Computed values

| compound | space group | case | method | remark | result | measured |
|---|---|---|---|---|---|---|
| ordered Cs0.5K1.5O | R-3m | - | HSE06 | - | theoretical minimum direct band gap 2.60 eV; density 2.98 g/cc; energy above the convex hull of competing phases 28 meV per atom | - |
| Rb2HgPdF6 | I4/m | - | r2SCAN | - | theoretical band gap 0.98 eV | - |
| Co2Sc3F15 | Amm2 | - | r²SCAN+U | - | theoretical minimum direct band gap 2.31 eV | - |
| B2 ScAl | Pm-3m | (100) surface | r2SCAN | - | surface formation energy 1.61 J/m² | - |
| Ba2ReO4 | I4/mmm | - | r²SCAN+rVV10 | - | max. atomic moment 1.19 Bohr magnetons; magnetization 0.00 T; magnetic energy difference ΔE = E_other − E_FM (lowest-energy other order) -434 meV per magnetic atom | - |
| Mn4Fe7Ge4 | P-43m | - | PBE | - | net magnetization 0.00 μ_B/atom | - |
| Sr3FeO5 | P-1 | - | r²SCAN+U | - | density 4.93 g/cc | - |
| HgNiF5 | C2/c | - | r²SCAN+U | - | theoretical band gap 1.26 eV | - |
| AcCdInO4 | P4122 | - | r2SCAN | - | net magnetization 0.00 μ_B/atom | - |
| post-aragonite SrCO3 | Pmmn | - | HSE06 | - | V/N 11.9 Å^3/atom | SrCO3 (Pnma): volume = 12.76 Å³/atom (diffraction) |
| PdRhTe2 | P-3m1 | - | r²SCAN+rVV10 | - | net magnetization 0.00 μ_B/atom | - |
| C15b CaMgNi4 | - | - | r2SCAN | - | density 5.93 g/cc; energy above the convex hull of competing phases 7 meV per atom; E_coh 3.86 eV per atom; density of states at the Fermi level 0.71 per eV per atom | - |
| LaWO4Br | P-1 | - | r2SCAN | - | electronic dielectric permittivity ε_el (r2SCAN meta-GGA) 3.50 | - |
| Zr3N3ICl3 | P-1 | - | r²SCAN+rVV10 | - | net magnetization 0.00 μ_B/atom | - |
| Na2CoO3 | Cmc21 | transition: Néel | r²SCAN fit to orders | - | Curie-Weiss temperature from energy mapping -1431 K; magnon bandwidth W from a fit to the energies of magnetic configurations 136 meV; spin-wave speed c from a spin model fitted to the energies of magnetic orderings 51.7 km s⁻¹ | - |
| NaLi2AlF6 | P42/n | - | PBE0 | - | theoretical minimum direct band gap 11.11 eV; density 2.98 g/cc; energy above the convex hull of competing phases 25 meV per atom | - |
| Dy2Al3Si2 | C2/m | - | r2SCAN | - | density 5.81 g/cc; energy above the convex hull of competing phases -6 meV per atom; density of states at the Fermi level 0.29 per eV per atom | - |
| Cs2LiLuI6 | Fm-3m | - | r2SCAN | - | net magnetization 0.00 μ_B/atom | - |
| Bi2NpO6Cl | P-3m1 | - | r²SCAN+rVV10 | - | density 5.66 g/cc; E_coh 4.54 eV per atom | - |
| SbSeI | Pnma | gap: HSE06, wavelength: 589, thickness: 500 | r²SCAN with independent particles and HSE06's gap, where absorption reaches 1 per μm | by direct transitions alone, 0.11 eV above the indirect gap | optical absorption edge taken at α = 1 μm⁻¹ 2.03 eV | - |
| YScSb | P4/nmm | - | PBE | - | net magnetization 0.09 μ_B/atom | - |
| Hf2Pd2Hg | P4/mbm | - | r2SCAN | - | ΔE_f -0.56 eV per atom | - |
| FeNiAl2 | Fm-3m | - | r2SCAN | - | shear modulus 106 GPa; Young's modulus of elasticity 256 GPa | - |
| K2CaBeP2 | Ibam | - | r2SCAN | - | V/N 25.1 Å^3/atom | - |